Calculated properties

Task: estimate the r²SCAN result for Co5Ga (P4/mmm).
Answer: largest atomic magnetic moment 1.99 μ_B, magnetic polarization J 1.45 T, Fermi-level spin polarization magnitude 45 % and E(lowest non-FM order) − E(FM) 34 meV per magnetic atom

Q: What does r²SCAN give for a (101̄2)-oriented MAX-phase Ti₂GaN surface?
A: The surface energy per unit area is 2.15 J/m².

Q: What does r2SCAN+rVV10 give for BiZnO₂Cl (P2₁/m, monoclinic)?
A: The calculated min. direct gap is 4.12 eV.

Q: What does r2SCAN+rVV10 give for corundum-type In₂O₃?
A: The net spin moment is 0.00 Bohr magnetons per atom.

Q: What does r²SCAN give for Ag₂AuSc₂GaO₆ (P3̄m1, trigonal)?
A: The formation energy from the elements is -2.09 eV per atom.

Task: estimate the r2SCAN+rVV10 result for AlAsO₄ (R3̄, rhombohedral).
Answer: conduction-band effective mass 0.47 m_0

Q: What does r2SCAN+rVV10 give for a (101̄0)-oriented Nb₂GeC MAX phase surface (P6₃/mmc, hexagonal)?
A: The electron work function is 4.11 eV.

Q: What does RPBE give for the (0001) surface of Co3NiCu8 (P3m1) (slab: large)?
A: The hydrogen adsorption energy calculated with the RPBE functional is -0.08 eV, the sulfur adsorption energy calculated with the RPBE functional is -0.83 eV and the RPBE adsorption energy difference E_ads(H) − E_ads(S) is 0.75 eV.

Q: What does r²SCAN give for fluorite-type PtAl₂ (Fm3̄m, cubic) (elements: metals)?
A: The minimum site-exchange energy of two unlike atoms is 3.32 eV.

Task: estimate the r²SCAN result for VO (Pmmn, orthorhombic).
Answer: V/N 9.7 Å³ per atom
In the lab, VO (Fm-3m) shows a volume of 8.74 Å³/atom (diffraction).

Task: estimate the r²SCAN result for Zr₃₂N₄₃ (C2/m, monoclinic).
Answer: V/N 13.3 Å³ per atom

Task: estimate the r2SCAN+rVV10 result for a (210)-oriented K₃SbO₃ surface (P2₁3, cubic).
Answer: surface energy per unit area 0.51 J/m²

Task: estimate the r²SCAN result for CaCu₅V₂O₁₂ (C2, monoclinic).
Answer: crystallographic density D_x 5.58 g/cm3, signed distance to the hull of all other phases (positive above) 80 meV/atom, atomisation energy per atom 4.83 eV per atom and density of states at the Fermi level 0.19 per eV per atom

Task: estimate the r²SCAN result for a (112)-oriented TaGa surface (Cmcm, orthorhombic).
Answer: electron work function 4.40 eV

Task: estimate the r²SCAN result for the (110) surface of Co2CrGe (Fm-3m).
Answer: surface energy per unit area 2.22 J/m²

Q: What does r²SCAN give for a (0001)-oriented KBiO₃ surface (R3̄, rhombohedral)?
A: The surface energy per unit area is 0.26 J/m².

Task: estimate the r²SCAN result for Nd₄SmTbTa₂N₈ (C2/m, monoclinic).
Answer: shear modulus 108 GPa and elastic modulus 269 GPa

Q: What does HSE give for BeGaSiBN4 (I-4)?
A: The calculated min. direct gap is 4.77 eV and the calculated band-gap energy (incl. SOC) is 4.76 eV.

Q: What does r²SCAN give for V₂Mo₂O₁₁ (P1̄, triclinic)?
A: The formation energy from the elements is -2.24 eV per atom.

Task: estimate the r²SCAN result for a (001)-oriented CuNi₄Co₄Ga₃O₁₆ surface (P4̄m2, tetragonal) (slab: large).
Answer: OH adsorption energy (r2SCAN) 0.60 eV, OOH adsorption energy (r2SCAN) 3.49 eV and adsorption energy of OH relative to that of OOH at the r²SCAN level -2.88 eV

Q: What does r2SCAN+rVV10 give for BaLa₄As₄S (I4/mmm, tetragonal)?
A: The net spin moment is 0.00 Bohr magnetons per atom.

Q: What does r²SCAN give for Cd₂TaN₃ (Cmc2₁, orthorhombic)?
A: The crystallographic density D_x is 8.06 g/cm3, the signed distance to the hull of all other phases (positive above) is 129 meV/atom and the atomisation energy per atom is 4.52 eV per atom.

Q: What does r²SCAN give for Ba₃₂Y₁₅CuO₄₈F₁₆ (Cm, monoclinic)?
A: The formation energy from the elements is -3.41 eV per atom.

Q: What does r²SCAN give for a (001)-oriented Ba₂Sc₈Mg₃Ir₅ surface (I4/mmm, tetragonal)?
A: The surface energy per unit area is 0.18 J/m².

Task: estimate the r²SCAN result for a neutral vacant N site in InZr₃N₂ (P6₃/mmc, hexagonal).
Answer: vacancy-induced change in total magnetic moment 0.00 μ_B

Q: What does r²SCAN give for Ta3Zn2N2 (P63/mmc)?
A: The crystallographic density D_x is 12.76 g/cm3, the atomisation energy per atom is 5.83 eV per atom and the density of states at the Fermi level is 0.479 per eV per atom.

Q: What does HSE06+D3 give for Li₂CdGeSe₂S₂ (Pmn2₁, orthorhombic)?
A: The formation energy from the elements is -0.94 eV per atom.

Q: What does r²SCAN give for Hf₃Pb₂C₂ (P3̄m1, trigonal)?
A: The formation energy from the elements is -0.64 eV per atom.

Task: estimate the r²SCAN result for the (001) surface of Ta3Re4Al (I4/mmm).
Answer: surface energy per unit area 3.32 J/m²

Task: estimate the HSE result for MgSnO₃ (Ibca, orthorhombic) (no spin).
Answer: formation energy from the elements -2.13 eV per atom

Q: What does r²SCAN give for CrTaO₄ (Pbcn, orthorhombic)?
A: The net spin moment is 0.00 Bohr magnetons per atom.

Q: What does r²SCAN give for a (001)-oriented Pt₂Al surface (Pnma, orthorhombic)?
A: The electron work function is 4.83 eV.